Computed values

Crystal, Space group, Case, Functional, Average volume per atom [Å³ per atom], observed
GeSnO3, No. 38, -, PET-OMat-S (machine-learned potential), 13.9, -
NiAl, No. 166, -, SevenNet-l3i5 (machine-learned potential), 12.5, NiAl (Pm-3m): volume = 11.96 Å³/atom (diffraction)
Ge2Si, No. 156, [11-20] axis strained uniaxially by -1%, Tersoff (force field), 21.6, -
SnMoS4, P-6m2, +1.5% biaxial strain in the (0001) plane, DFT (LDA), 19.2, -
Si2CGe, No. 31, -, DFT-PBEsol, 14.7, -
TiCoBi, No. 216, -, MACE-MPA-0 (machine-learned potential), 18.2, -
Ag, Im-3m, -, AM05, 16.8, Ag (Fm-3m): volume = 17.06 Å³/atom (diffraction)
Na2SnHfO4, No. 8, -, rev-vdW-DF2, 15.6, -
In2GaNSb2, No. 44, -, DFT-PBE, 24.8, -
cubic WO3, -, "(110) biaxial strain, ε = +1%", CHGNet 0.3.0 (machine-learned potential), 14.6, unstrained WO3 (P21/c): volume = 13.22 Å³/atom (diffraction)
CrMnO4, No. 65, [100] axis strained uniaxially by -1.5%, DFT-PBEsol, 9.1, "unstrained CrMnO4 (Cmcm): volume = 12.84 Å³/atom (298 K, diffraction)"
Ag2CuSn, No. 11, "(001) biaxial strain, ε = +1%", DFT-r2SCAN, 17.4, -